Simulation summary

Task: estimate the r²SCAN result for MgSeF₆ in P2₁/c.
Answer: field gradient Vzz (Mg) -0.097 ×10²¹ V/m², field gradient's asymmetry (Mg) 0.59, quadrupole coupling size (Mg) 0.468 MHz, highest NQR line (Mg) 0.132 MHz, field gradient Vzz (Se) -0.45 ×10²¹ V/m² and field gradient's asymmetry (Se) 0.54

Task: estimate the r²SCAN result for ZnIn4Ga5 in C2.
Answer: electrons per atom (filled shells, Zn 3d) 9.9, band centre from the Fermi level (filled shells, Zn 3d) -7.76 eV, electrons per atom (filled shells, In 5s) 1.2, band centre from the Fermi level (filled shells, In 5s) -4.79 eV, electrons per atom (filled shells, In 5p) 1.7 and band centre from the Fermi level (filled shells, In 5p) -3.84 eV

Q: What does r²SCAN+U+rVV10 give for Na₆MnI₂Br₆ in Fm3̄m?
A: The magnetic moment is 0.00 μB per atom.

Task: estimate the r²SCAN result for Y₂PSe in R3̄m.
Answer: plasma frequency 4.56 eV, rms Fermi velocity 7.48 ×10⁵ m/s, resistivity times mean free path 18.3 ×10⁻¹⁶ Ω m², lowest plasma frequency 3.84 eV, highest plasma frequency 4.88 eV and resistivity times mean free path along best axis 16.1 ×10⁻¹⁶ Ω m²

Task: estimate the r²SCAN result for K₂GeTe₃O₁₂ in R3̄m.
Answer: quadrupole coupling size (Ge) 2.78 MHz, highest NQR line (Ge) 0.464 MHz, field gradient Vzz (Te) -16.4 ×10²¹ V/m² and field gradient's asymmetry (Te) 0.18

Q: What does r²SCAN give for MgRhIn4 in I4/mcm?
A: The mean Bader basin volume (Mg) is 6.5 Å³, the mean Bader basin volume (Rh) is 23.6 Å³ and the mean Bader basin volume (In) is 24.9 Å³.

Task: estimate the r²SCAN result for Mn2AuC in R-3m.
Answer: colour CIELAB (L*) 77, colour CIELAB (a*) 4, colour CIELAB (b*) 6 and colour CIELAB (C*) 7

Task: estimate the r²SCAN+rVV10 shifted to the HSE06 gap result for CsNa₂BiBr₆ in R3.
Answer: refractive index at long wavelengths 1.91, electronic permittivity 3.66, refractive index at 589 nm 1.99, birefringence at long wavelengths 0.002, birefringence at 589 nm 0.001 and Abbe number 17

Task: estimate the r²SCAN result for ZrTaNi6 in P-6m2.
Answer: mean Bader charge (Zr) 1.62 e, mean Bader charge (Ta) 1.35 e and mean Bader charge (Ni) -0.49 e

Q: What does r²SCAN+rVV10 shifted to the HSE06 gap give for arsenous iodide in R3̄?
A: The refractive index at long wavelengths is 2.80, the electronic permittivity is 7.82, the refractive index at 589 nm is 3.21, the birefringence at long wavelengths is 0.129, the birefringence at 589 nm is 0.203 and the Abbe number is 4.5.
As measured, it has a refractive index of 2.59 (hexagonal, at 589 nm, in the basal plane, approximate) and an electronic permittivity of 4.8 (in the basal plane).

Task: estimate the r²SCAN result for LaNi₂Ge₂ in I4/mmm.
Answer: resistivity times mean free path along worst axis 12.2 ×10⁻¹⁶ Ω m²

Q: What does r²SCAN give for HfTiZn in I4mm?
A: The permittivity at 633 nm (ε1) is 7.9 and the permittivity at 633 nm (ε2) is 29.

Q: What does r²SCAN give for the 121Sb nuclear gamma resonance (NGR) spectrum of Au₆SnSb₂ in Fdd2?
A: The isomer shift against InSb (Sb) is -1.53 mm/s, the quadrupole coupling (Sb) is -3.03 mm/s, the field gradient Vzz (Sb) is 6.91 ×10²¹ V/m² and the field gradient's asymmetry (Sb) is 0.55.

Task: estimate the r²SCAN+rVV10 result for SbAsTe₃ in Pnma.
Answer: electron density of states mass 0.75 m_e, effective density of conduction states at 300 K 1.6e+19 per cm³, distance to the next conduction band 0.00 eV, hole mass 0.49 m_e, hole density of states mass 1.0 m_e and effective density of valence states at 300 K 2.6e+19 per cm³

Q: What does r²SCAN+rVV10 give for CoPd₃Te₈ in C2/m?
A: The formation energy is -0.31 eV per atom.

Q: What does r²SCAN give for Sr₃Ta₄O₁₂ in Im3̄?
A: The mean Bader charge (Sr) is 1.63 e, the mean Bader charge (Ta) is 2.83 e and the mean Bader charge (O) is -1.35 e.